{"formula": "Ga2Te5", "sg": "I4/m", "xc": "r²SCAN+rVV10", "rms vibrational amplitude of gallium in the c direction at 298 K [Å]": 0.095, "rms displacement of Ga perpendicular to c at 298 K [Å]": 0.122, "rms vibrational amplitude of tellurium in the c direction at 298 K [Å]": 0.109, "rms displacement of Te perpendicular to c at 298 K [Å]": 0.115}
{"formula": "2H-molybdenum disulfide", "xc": "r²SCAN+rVV10 and r²SCAN", "Raman shift Δν̃ of the most intense peak [1/cm]": 385, "area fraction of the most intense Raman line in per cent": 51, "absolute Raman efficiency of the dominant peak [×10⁻⁹ per cm per sr]": 2000, "Raman scattering efficiency dS/dΩ summed over all modes [×10⁻⁹ per cm per sr]": 4000, "mean optical dielectric constant": 11.70, "experiment": "electronic permittivity 15.2 (single crystal, in the basal plane, oscillator fit to polarized infrared reflectance)"}
{"formula": "α-NiS", "sg": "P63/mmc", "xc": "r2SCAN meta-GGA", "energy above the convex hull [meV/atom]": 0.0, "cohesive energy per atom [eV atom⁻¹]": 4.29, "D_calc [g/cm³]": 5.37, "experiment": "density 5.5 g/cm³ (NiAs type); NiS (phase not stated): cohesive energy 189 kcal/mol, or 4.1 eV per atom"}
{"formula": "barium hexaboride (BaB6)", "sg": "Pm-3m", "xc": "r2SCAN meta-GGA", "volume [Å3/atom]": 11.1, "experiment": "volume 11.11 Å³/atom (diffraction)"}
{"formula": "Heusler Cu2ZrAl", "sg": "Fm-3m", "xc": "r2SCAN meta-GGA", "rms Fermi velocity [×10⁶ m/s]": 0.75, "logarithmic average phonon frequency ω_log [meV]": 13, "α²F(ω)/ω-weighted RMS phonon energy [meV]": 17, "EPC constant λ × second moment of the phonon energy ⟨ω²⟩ [meV²]": 110, "phonon energy at which the cumulative electron-phonon coupling λ(ω) reaches half its total [meV]": 11, "high-energy cut-off of the phonon spectrum [meV]": 36}
{"formula": "barium tetragermanate-type BaSi4O9", "sg": "P321", "case": "at 600 kelvin", "xc": "r2SCAN meta-GGA", "phonon frequency at which cumulative κ_lat reaches 50% of the total [1/cm]": 96, "phonon frequency at which cumulative κ_lat reaches 90% of the total [1/cm]": 447}
{"formula": "HfNb(PO4)3", "sg": "R3c", "case": "electrons", "xc": "r²SCAN with spin–orbit coupling", "S at carrier concentration 1e+18 cm⁻³ and T = 900 K [uV/K]": -782, "S at carrier concentration 1e+19 cm⁻³ and T = 900 K [uV/K]": -583, "S at carrier concentration 1e+20 cm⁻³ and T = 900 K [uV/K]": -384, "S at carrier concentration 1e+21 cm⁻³ and T = 900 K [uV/K]": -182}
{"formula": "Li6Zr2O7", "sg": "C2/c", "xc": "r2SCAN meta-GGA", "high-frequency edge of the phonon DOS [1/cm]": 819, "⟨ωph⟩ [1/cm]": 369, "Debye temperature from the mean phonon frequency [K]": 709, "width of the largest phonon bandgap [1/cm]": 63, "ZPE [meV/atom]": 68.7, "specific isochoric heat capacity cv at T = 298 K [J g⁻¹ K⁻¹]": 0.845}
{"formula": "DyTiO3Cl", "sg": "C2/m", "case": "at 600 kelvin", "xc": "r2SCAN meta-GGA", "50% quantile of the κL-weighted phonon frequency distribution for a 100 nm grain size [1/cm]": 70, "90% quantile of the κL-weighted phonon frequency distribution for a 100 nm grain size [1/cm]": 405}
{"formula": "La2GeI2", "sg": "R-3m", "case": "hole carriers", "xc": "HSE06 with spin–orbit coupling", "S at carrier concentration 1e+18 cm⁻³ and T = 900 K [uV/K]": -216, "S at carrier concentration 1e+19 cm⁻³ and T = 900 K [uV/K]": 15, "S at carrier concentration 1e+20 cm⁻³ and T = 900 K [uV/K]": 364, "S at carrier concentration 1e+21 cm⁻³ and T = 900 K [uV/K]": 192}
{"formula": "BeGeN2", "sg": "Pna21", "case": "at 300 kelvin", "xc": "r2SCAN meta-GGA", "lattice contribution to the thermal conductivity along a within one grain of size 100 nm [W/mK]": 20, "κL along b in a single 100 nm grain [W/mK]": 20, "lattice thermal conductivity along the c axis within a single 100 nm grain [W/mK]": 21}
{"formula": "CsOsF8", "sg": "P4/nmm", "xc": "r2SCAN meta-GGA", "high-frequency edge of the phonon DOS [1/cm]": 660, "⟨ωph⟩ [1/cm]": 310, "Debye temperature from the mean phonon frequency [K]": 594, "width of the largest phonon bandgap [1/cm]": 116, "ZPE [meV/atom]": 57.6, "specific isochoric heat capacity cv at T = 298 K [J g⁻¹ K⁻¹]": 0.416}